| Crystal | Symmetry | Case | Functional | Remark | Cell volume per atom [A^3/atom] | measured |
|---|---|---|---|---|---|---|
| tetragonal Rh₅GaP | P4/mmm | - | AM05 | - | 13.8 | - |
| Au3Sb2 | Ibam | - | MACE-MPA-0 (machine-learned potential) | - | 23.5 | - |
| Pb5S2Se2Te | C2/m | - | PET-OMat-S (machine-learned potential) | - | 30.0 | - |
| tetragonal VPt₃Zn₂ | P4/mmm | (001) in-plane biaxial strain of -1.6% | GGA-PBEsol | - | 13.7 | - |
| TiZr3S6Se2 | R-3m | - | MACE-MPA-0+D3(BJ) (machine-learned potential) | - | 22.4 | - |
| C10H10Cl2HgN6O2 | P-1 | at 1.5 GPa | HSE06+D3 | - | 10.3 | C10H10Cl2HgN6O2 (P-1) at ambient pressure: volume 11.54 Å³/atom (298 K, diffraction) |
| tetragonal CaTiO₃ | - | - | GGA-PBEsol | - | 11.1 | volume 11.76 Å³/atom (298 K, diffraction) |
| rhombohedral LiSbO₃ | R3̄c | - | GGA-PBEsol | - | 10.5 | LiSbO3 (Pnna): volume 10.78 Å³/atom (diffraction) |
| rhombohedral SnMg₃O₄ | R3̄m | - | GGA-PBEsol | - | 10.8 | - |
| trigonal Ca₃Al₃Si₂NbO₁₄ | P321 | - | MACE-MPA-0 (machine-learned potential) | - | 12.4 | - |
| orthorhombic YScO₃ | Pnma | +1.5% [100] uniaxial strain | r²SCAN | - | 12.4 | - |
| monoclinic Cd₃AlGa₂Bi₃Te₃ | Cm | Cm-type order, 56% pairs of dissimilar atoms | PET-MAD-S 1.6 (machine-learned potential) | - | 33.7 | - |
| Ti6MoFe | I4/mmm | +0.75% uniaxial strain along [001] | PET-OMat-S (machine-learned potential) | - | 15.9 | - |
| Ni5Co2Sn | I4/mmm | at 2.5 GPa | GGA-PBEsol | - | 11.3 | - |
| orthorhombic SrPd₅Ge₂ | Immm | 6 GPa | MACE-MPA-0 (machine-learned potential) | - | 17.4 | - |
| Fe4AlSi3 | P4/mmm | - | MACE-MPA-0 (machine-learned potential) | - | 10.5 | - |
| tetragonal V₆WNb | P4/mmm | - | r²SCAN | - | 14.2 | - |
| Ag2CdSnTe4 | I-42m | -1% uniaxial strain along [001] | PET-OMat-S (machine-learned potential) | - | 34.9 | - |
| orthorhombic ScInGa₂O₆ | Imm2 | - | r²SCANh | - | 11.2 | - |
| hexagonal MoP | P6₃/mmc | (0001) in-plane biaxial strain of +1% | PET-OMat-S (machine-learned potential) | - | 14.7 | unstrained MoP (P-6m2): volume 14.35 Å³/atom (diffraction) |
| tetragonal La₄AsSe₇ | P4̄m2 | - | HISS | - | 25.4 | - |
| monoclinic GeSnSSe₃ | Cm | - | r²SCAN+rVV10 | - | 24.0 | - |
| orthorhombic Cd₃Be₂Te₅ | Imm2 | - | GGA-PBEsol | - | 28.8 | - |
| CsKPb2As2 | P3m1 | - | rSCAN | - | 35.8 | - |
| rock-salt ZnS | Fm-3m | - | r²SCAN | - | 16.2 | ZnS (4-layer polytype, P63mc): volume 19.81 Å³/atom (diffraction) |
| cubic Mn₄Se₃S | P4̄3m | - | SevenNet-0 (machine-learned potential) | not the ground state | 25.4 | - |
| monoclinic AuAgC₄P₄ | P2/c | - | GGA-PBEsol | - | 22.9 | - |
| monoclinic Ba₂GeTe₄ | P2₁/m | - | r²SCAN | - | 38.9 | - |
| tetragonal TiMoN | I4₁md | +1% [110] uniaxial strain | PET-OMat-S (machine-learned potential) | - | 12.4 | - |
| monoclinic HgSb₂SeSCl₂ | Cm | (100) in-plane biaxial strain of +1% | GGA-PBEsol | - | 26.9 | - |
| rhombohedral In₃B₂As₂Sb₃ | R3m | - | GGA-PBEsol | - | 25.4 | - |
| monoclinic ScAgS₂O₈ | C2/m | - | r²SCAN | - | 13.6 | - |